Simulation summary

We ran r²SCAN on BaVAsO6 (P-31m) and found that its mean atomic volume is 13.6 Å^3/atom.
We ran GGA-PBEsol on PuRu (Pm-3m) ([110] axis strained by +2.4%, remaining dimensions unchanged) (remark: doubtful) and found that its total magnetic moment per atom is 2.16 Bohr magnetons per atom.
We ran PET-OMat-S (machine-learned potential) on Fe2Li6CuAg (Cm) and found that its mean atomic volume is 14.6 Å^3/atom.
When RhPt3 (Pm-3m) ((001) in-plane biaxial strain of +1.2%) is calculated with r2SCAN-L, the mean atomic volume is 15.4 Å^3/atom.
We ran r²SCAN on KRuF6 (R-3) (remark: doubtful) and found that its average electron effective mass is 5.84 mₑ.
We ran GGA-PBEsol on TiAu2Al (P4/mmm) (remark: without LO-TO splitting) and found that its ω_max(Γ) is 267 1/cm.
When Au3Cu (P21/m) is calculated with PET-OMat-S (machine-learned potential), the mean atomic volume is 16.5 Å^3/atom. When Au3Cu (Pm-3m) is measured, the volume is 17.07 Å³/atom (diffraction).
When La4PdIrSn8 (Cm) is calculated with PET-OMat-S (machine-learned potential), the mean atomic volume is 27.3 Å^3/atom.
When W4RuRhAl6 (P-3m1) is calculated with PET-OMat-S (machine-learned potential), the bulk modulus B_0 is 188 GPa.
When MgGa2Se2S2 (C2) is calculated with LDA, the calculated minimum direct band gap is 1.518 eV.
When ordered Ta1.5Nb0.5Si (Cmcm) is calculated with BEEF-vdW, the calculated band gap is 0.00 eV.
When BaFePtP2 (F222) (-4.5% uniaxial deformation along [110]) is calculated with GGA-PBEsol, the a-axis lattice constant is 5.439 angstrom, the unit-cell parameter b is 5.312 angstrom, the c is 12.71 angstrom, the calculated density is 8.142 g/cc, the average nearest-neighbor distance is 2.493 angstrom and the d_min(Ba–first shell) is 3.253 angstrom.